Simulation summary

We ran GGA-PBEsol on BaHfSb₂O₈ (C2/m, No. 12) and found that its atomic volume is 17 Å^3/atom.

When MgZrIrIn (F4̄3m, No. 216) is calculated with DFT-LDA, the second-order elastic constant C44 is 102.5 GPa, the Poisson's ratio from the Hill-averaged bulk and shear moduli is 0.339, the polycrystalline longitudinal sound velocity is 4.698 km s⁻¹, the aggregate shear-wave velocity V_S is 2.318 km s⁻¹ and the Debye temperature from elastic constants is 299.9 K.

We ran r²SCAN on In₅N₂P₂As (Imm2, No. 44) and found that its density is 5.697 g/cm³, its avg. NN distance r_NN is 2.385 Å, its a is 3.997 Å, its b is 3.999 Å, its lattice constant c is 26.96 Å and its average distance from the In site to its first coordination shell is 2.404 Å.

When γ′-gallium selenide ((0001)-plane biaxial strain: -3%) is calculated with PBEsol+D3, the atomic volume is 23 Å^3/atom. When unstrained GaSe (P63/mmc) is measured, the volume is 24.13 Å³/atom (diffraction).